First-principles data

| formula | symmetry | case | observed | theory | remark | result |
|---|---|---|---|---|---|---|
| Ba₂MgUO₆ | Fm3̄m, No. 225 | (111)-oriented surface | - | DFT-r2SCAN | - | surface energy 1.07 J/m2 |
| CaNb₃₁N₃₂ | Pm3̄m, No. 221 | - | - | DFT-r2SCAN | - | density 8.11 g/cm³; energy above competing phases 221 meV/atom; cohesive energy 6.65 eV/atom; states at Fermi level 0.47 per eV per atom |
| Mg2ZnSe2S | Cmc21 | - | - | r²SCAN+rVV10 | - | binding energy of a hydrogen-like donor 59.3 meV; orbital radius of a hydrogen-like donor 16.6 Å; static permittivity that screens a point charge 7.3 |
| HfNb₄Sb₄ | I4/m, No. 87 | - | - | DFT-r2SCAN | - | shear modulus 58 GPa; Young's modulus 145 GPa |
| Tl₂MgSiSe₄ | I4̄2m, No. 121 | - | - | r²SCAN+rVV10 | - | formation energy -0.78 eV/atom |
| Mn2Ni2GeSi | Pmn21 | - | - | DFT-r2SCAN | - | volume 12.6 Å³/atom |
| BaSr₃Zr₄O₁₂ | Pm, No. 6 | - | - | DFT-r2SCAN | - | net magnetic moment 0.00 μB/atom |
| BaCa₂Ti₂O₇ | I4/mmm, No. 139 | - | - | DFT-HSE06 | - | calculated band gap 3.28 eV |
| ZrRh₃B | Pm3̄m, No. 221 | - | - | DFT-r2SCAN | - | net magnetic moment 0.00 μB/atom |
| TiReB | Cmcm, No. 63 | - | - | DFT-r2SCAN | −2.03 eV and −3.30 eV on other faces | adsorption energy of N by r2SCAN -2.09 eV |
| MgTe | F-43m | - | band gap 3.5 eV (quoted in the Experimental column of Table 1) | an optimally tuned hybrid with spin-orbit coupling | - | calculated band gap 3.91 eV |
| Ba₂CdSe₃ | Pnma, No. 62 | - | - | the study of doping limits (r²SCAN, against HSE06's band edges) | - | n-type doping limit below the conduction-band bottom 0.21 eV; p-type doping limit above the valence-band top -0.15 eV |
| In4GeS4 | Pa-3 | Bi on S's site | - | the study of a defect (r²SCAN, against HSE06's band edges, with one trapped carrier's self-interaction removed) | - | defect's formation energy in mid-gap, under the growth that favours it 1.01 eV |
| ScGaO₃ | C2/m, No. 12 | - | - | DFT-r2SCAN | - | density 4.59 g/cm³; energy above competing phases 0 meV/atom; cohesive energy 6.05 eV/atom |
| AlAsO₄ | P3₁21, No. 152 | - | density 3.25 g/cm³ | DFT-r2SCAN | - | density 3.33 g/cm³; energy above competing phases -91 meV/atom; cohesive energy 5.15 eV/atom |
| Hf₂Mn₃Ir | R3̄m, No. 166 | - | - | DFT-r2SCAN | - | bulk modulus 140 GPa |